Calculated properties

According to DFT-PBEsol, L12 Ni3Pt (+3.6% shear strain between [110] and [001]) has a theoretical band-gap energy of 0.00 eV.
According to vdW-DF3-opt1, CdCu2SiS3Se (Cm, monoclinic) has a reciprocal of the direction-averaged inverse hole effective mass of 0.401 mₑ.
At the r2SCAN+rVV10 level, TiMoReSe6 (Cm) (-3.6% biaxial strain in the (010) plane) shows a D(E) averaged from about 0.2 eV below to about 0.2 eV above E_F of 0.221 states/eV per atom, an energy difference ΔE with respect to the unstrained lattice of 21.10 meV atom⁻¹ and a half-trace of the in-plane stress tensor (compression negative) of -4.645 GPa.
At the DFT (r2SCAN) level, PdPtSi2 (P2_1/m, monoclinic) (-3% biaxial strain in the (100) plane) shows a V/N of 14.5 A^3/atom.
According to MS1, CuPd (Pmmn, orthorhombic) (remark: doubtful: the average over energy may be far from the value at the Fermi level itself, and can even change the other way) has a D(E) averaged from about 0.2 eV below to about 0.2 eV above E_F of 0.654 states/eV per atom.
According to MS-PBEl, Mn2WB4 (Immm, orthorhombic) has a D(E) averaged from about 0.2 eV below to about 0.2 eV above E_F of 0.283 states/eV per atom, a near-E_F spin polarization of -31.77 % and a largest atomic spin magnetic moment of 1.945 μB.
According to MGGAC, Rb2Cu2STe (Amm2) has a theoretical min. direct gap of 1.954 eV.
At the DFT-PBEsol level, Pd4MgO8 (R-3m, rhombohedral) (+1.2% shear strain between [11-20] and [1-100]) (remark: doubtful: the cells may differ in a second way, such as a distortion that only some of them made, so their differences needn't come from the stated change) shows a D(E) averaged from about 0.4 eV below to about 0.4 eV above E_F of 0.527 states/eV per atom.
At the Stillinger-Weber (force field) level, ordered ZnS0.25Se0.75 (Amm2, orthorhombic) (-1.5% uniaxial strain along [010]) shows a V/N of 21.9 A^3/atom.
At the HSE06+D3 level, C28H16N2 (C2/c, monoclinic) shows a theoretical band-gap energy of 2.19 eV.
When unstrained Nb (Im-3m) is measured, the volume is 18.07 Å³/atom (diffraction). According to PBEsol+SOC, body-centered cubic niobium (-2% uniaxial strain along [001]) has a V/N of 17.7 A^3/atom.
According to hybrid DFT (HSE06), Al2CrNb3Ge2 (P3m1, trigonal) (remark: not the ground state) has a net magnetic moment μ of 0.53 μB/atom.